First-principles data

crystal; space group; case; experiment; theory; remark; volume [Å³/atom]
GaPbAg₂La₄; R3̄m; +1.2% uniaxial strain along [11-20]; -; MACE-MPA-0 (machine-learned potential); -; 28.9
Zn₄HgTe₅; R3m; -; -; Stillinger-Weber (force field); -; 29.4
Sn₄AgAuPd₂; P3̄m1; +1.5% uniaxial strain along [0001]; -; SCAN; -; 21.0
Nb2Ti2BiSb; I4mm; -; -; DFT-LDA; -; 19.9
Hg₄Cd₃STe₆; R3m; -; -; GGA-PBEsol; -; 33.0
Li2FeO4; Cmcm; -; -; PET-OMat-S (machine-learned potential); not the ground state; 10.9
ZnPbSSe; R3m; at 1 GPa; -; rev-vdW-DF2; -; 27.0
CuCo₂Ta₃; P4/mmm; -; -; HSE06 hybrid DFT; -; 14.2
AlIn₃NAs₃; P3m1; -1.2% biaxial strain in the (0001) plane; -; r²SCAN+SOC; -; 23.2
Sc₄CSeS₂; P1̄; -; -; PET-OMAD-S (machine-learned potential); -; 16.6
GaInPt; P4/nmm; -; -; GGA-PBEsol; -; 19.4
Mg₃BN₃; P4/mmm; +1% uniaxial strain along [001]; unstrained Mg3BN3 (P63/mmc): volume 12.46 Å³/atom (diffraction); HSE06 hybrid DFT; -; 10.7
MnPd2In; Fm-3m; -; -; GGA-PBEsol; -; 15.7
Al₃Rh₂; P3̄m1; -; -; HSE06 hybrid DFT; -; 15.2
Ga₂NiPt₄La; R3̄m; -; -; PET-OMat-S (machine-learned potential); -; 17.6
W3Pd2; I4/mmm; +1% biaxial strain in the (110) plane; -; GGA-PBEsol; -; 15.1
AlCr₂TiC₂; P6₃/mmc; -1% uniaxial strain along [0001]; -; MACE-MPA-0 (machine-learned potential); -; 10.7
PbH3Br; Cmc21; at 5 GPa; -; PET-OMat-S+D3(BJ) (machine-learned potential); -; 15.1
Si₃Se₄; C2/m; -; -; GGA-PBEsol; -; 20.5
Pd2AuTl; Fm-3m; -; -; GGA-PBEsol; -; 16.8
ZnMg₄SSe₄; P1; -; -; PET-MAD-S 1.6+D3(BJ) (machine-learned potential); -; 24.4
Ti₇Te; Fm3̄m; at 9 GPa; -; GFN1-xTB (tight binding); -; 17.2
Sn₄CuPt₃Ba₂; P4̄m2; at 0.5 GPa; -; GGA-PBEsol; -; 23.3
Pt5LiAg2; I4/mmm; -; -; GGA-PBEsol; -; 14.9
InAlCu₄Sc₆; Pmmm; -; -; GGA-PBEsol; doubtful: it relaxed to a cell whose proportions differ from the given one's by over 8%; 17.9
β-MoMgO₄; -; -1.5% biaxial strain in the (001) plane; unstrained MoMgO4 (C2/m): volume 13.23 Å³/atom (293 K, diffraction); GGA-PBEsol; -; 13.1
Zn₂Ni₄Sc₃; C2/m; -; -; GGA-PBEsol; -; 14.3
ScRh4Al3; R-3m; -; -; MACE-MPA-0 (machine-learned potential); -; 14.3
Ag₂CaSrAsP; P3̄m1; +3% biaxial strain in the (0001) plane; -; N12; -; 22.5
NbTiO₄; I4̄m2; -; -; r2SCAN meta-GGA; -; 12.4
SnSi4C; P3m1; -3% biaxial strain in the (0001) plane; -; rev-vdW-DF2; -; 17.4
TaHf₂ZrSi₄; Pmmm; -; -; r2SCAN meta-GGA; -; 17.2